{"formula": "PdNiSi2", "sg": "P4mm, No. 99", "xc": "PET-OMat-S (machine-learned potential)", "elastic tensor component C44 [GPa]": 85.97}
{"formula": "As2AlB3N6", "sg": "P3m1, No. 156", "xc": "DFT-LDA", "DOS within ~0.4 eV of EF [states/eV per atom]": 0.179}
{"formula": "PtSSe", "case": "2D sheet, in-plane εxx = εyy = +1%", "xc": "GFN1-xTB (tight binding)", "E(ε) − E(0) [meV/atom]": 1.736, "mean normal membrane stress (tension positive) [N/m]": 0.709}
{"formula": "Sr2HfZrO6", "sg": "Fm-3m", "xc": "DFT (PBEsol)", "remark": "doubtful", "harmonic mean of the directional hole effective masses [m0]": 1.221}
{"formula": "Ag3Ga", "sg": "Pm-3m, No. 221", "xc": "DFT (PBEsol)", "remark": "without LO-TO splitting", "highest Γ-point phonon frequency [cm⁻¹]": 171}
{"formula": "Ta2O5", "sg": "Cmmm, No. 65", "case": "ε_[001] = +1.5%, uniaxial", "xc": "MACE-MPA-0 (machine-learned potential)", "volume per atom [Å3/atom]": 14.4, "measured": "unstrained Ta2O5 (Pmmm): volume 12.73 Å³/atom (diffraction)"}
{"formula": "ZrSSe", "sg": "R3m, No. 160", "xc": "DFT (PBE)", "D_calc [g cm⁻³]": 4.412, "average nearest-neighbor distance [Å]": 2.616, "a-axis length [Å]": 7.556, "c-axis lattice parameter [Å]": 18.47, "mean bond length between the Zr site and its 6 nearest neighbours [Å]": 2.642}
{"formula": "ZrGeO4", "sg": "Cmmm", "case": "on the lattice of ZrSiO4", "xc": "DFT (PBE)", "electron band mass [m0]": 0.43}
{"formula": "MnFeNi6", "sg": "P4/mmm", "case": "+3.6% uniaxial strain along [001], other dimensions held", "xc": "DFT (PBE)", "average nearest-neighbor distance [Å]": 2.501, "smallest first-neighbour distance of iron [Å]": 2.513, "distance from Fe to its farthest first-shell neighbor [Å]": 2.549}
{"formula": "LiCdF3", "sg": "Pm-3m, No. 221", "xc": "BLYP", "lowest zone-center optical phonon frequency (negative if imaginary) [cm⁻¹]": -255.8}
{"formula": "CoBC", "sg": "P-6m2", "xc": "WC", "DOS within ~0.2 eV of EF [states/eV per atom]": 1.038, "Fermi velocity averaged over the Fermi surface [10⁵ m/s]": 1.902, "spin polarization around the Fermi energy [%]": -86.34, "largest local spin magnetic moment μ_spin [Bohr magnetons]": 1.554}
{"formula": "Mg3Ag2P2S", "sg": "P4/mmm, No. 123", "xc": "optB86b-vdW", "remark": "doubtful: it includes the strain energy of another functional's geometry", "formation energy per atom [eV per atom]": -0.55}
{"formula": "Cu6AlSn", "sg": "Pmm2, No. 25", "xc": "DFT-LDA", "DOS within ~0.2 eV of EF [states/eV per atom]": 0.274}
{"formula": "NbTe2", "case": "2D sheet, in-plane εxx = εyy = +2.4%", "xc": "PET-MAD-S 1.6 (machine-learned potential)", "E(ε) − E(0) [meV/atom]": 9.034, "mean normal membrane stress (tension positive) [N/m]": 1.480}
{"formula": "Ni2GeSi", "sg": "Pmc21, No. 26", "case": "+2.25% [010]/[001] shear strain", "xc": "RPBE", "DOS within ~0.2 eV of EF [states/eV per atom]": 0.318, "E(ε) − E(0) [meV/atom]": 2.164, "shear component of the stress tensor [GPa]": 2.356}
{"formula": "WNbS4", "sg": "P-6m2, No. 187", "xc": "r2SCAN+rVV10", "formation energy per atom [eV per atom]": -1.08}
{"formula": "SrTaNO2", "sg": "Ama2", "xc": "MACE-MPA-0 (machine-learned potential)", "volume per atom [Å3/atom]": 13.4}
{"formula": "SnGe7Si4", "sg": "Cm, No. 8", "case": "biaxially strained by -2.25% in the (010) plane", "xc": "DFT (PBE)", "volume per atom [Å3/atom]": 22.8}
{"formula": "CSi5", "sg": "P3m1, No. 156", "xc": "PET-OMat-S (machine-learned potential)", "formation energy per atom [eV per atom]": 0.25}
{"formula": "MoReSe4", "case": "2D sheet, uniaxial strain of +2.25% parallel to the shortest primitive vector", "xc": "DFT (PBE)", "in-plane strain perpendicular to the loading direction [%]": -0.402}
{"formula": "CaCuO2", "sg": "P4/mmm, No. 123", "case": "biaxially strained by -4.5% in the (100) plane", "xc": "PBEsol+D3(BJ)", "remark": "doubtful", "direction-averaged in-plane stress σip (positive for tension) [GPa]": -15.52}
{"formula": "WMoS2Se2", "case": "sheet", "xc": "MS2", "EA [eV]": 4.05}
{"formula": "W3MoS2Se6", "sg": "P3m1", "case": "-2.4% uniaxial strain along [11-20]", "xc": "HSE06@PBE", "theoretical bandgap [eV]": 1.08}
{"formula": "RhAuPb4", "sg": "I422, No. 97", "xc": "DFT (r2SCAN)", "DOS within ~0.2 eV of EF [states/eV per atom]": 0.489}